## silica (P2₁3, no. 198)
MACE-MPA-0 (machine-learned potential) results
cell volume per atom: 15.8 Å^3/atom
measured: volume = 15.29 Å³/atom (diffraction)

## cesium copper trichloride (C222₁, no. 20), biaxial ε∥ = +0.5%, (001) plane
PBEsol results
cell volume per atom: 25.9 Å^3/atom
measured: unstrained CsCuCl3 (P6122): volume = 26.94 Å³/atom (diffraction)

## AgVAs₂O₇ (P1̄, no. 2)
PBE+U results
cell volume per atom: 13.4 Å^3/atom

## ScTaC₂ (P6₃/mmc, no. 194), biaxial ε∥ = -0.5%, (112̄0) plane
PBE results
cell volume per atom: 11.7 Å^3/atom

## WSiGe (P3₂12, no. 153), -1.5% strain applied along the [0001] axis
MACE-MPA-0 (machine-learned potential) results
cell volume per atom: 14.1 Å^3/atom

## manganese(II) bromide (P3̄m1, no. 164)
LDA results
remark: not the ground state
cell volume per atom: 24.6 Å^3/atom

## tantalum pentoxide (Cmmm, no. 65), -2.4% strain applied along the [001] axis
PBE results
cell volume per atom: 13.9 Å^3/atom
measured: unstrained Ta2O5 (Pmmm): volume = 12.73 Å³/atom (diffraction)

## TaNiIn2 (I4/mmm)
SevenNet-l3i5 (machine-learned potential) results
cell volume per atom: 18.2 Å^3/atom

## CrVO4-type titanium orthosilicate
SevenNet-0 (machine-learned potential) results
cell volume per atom: 11.3 Å^3/atom

## delta-tungsten mononitride (P6̄m2, no. 187), +1.6% strain applied along the [11̄00] axis
PBE results
cell volume per atom: 10.5 Å^3/atom
measured: unstrained WN (P-6m2): volume = 10.23 Å³/atom (diffraction)

## Pb₂ZrSnO₆ (I4mm, no. 107), biaxial ε∥ = -0.5%, (001) plane
LDA results
cell volume per atom: 13.6 Å^3/atom

## Fe₂Co₃Pt₃ (P4̄m2, no. 115)
EAM (force field) results
cell volume per atom: 12.4 Å^3/atom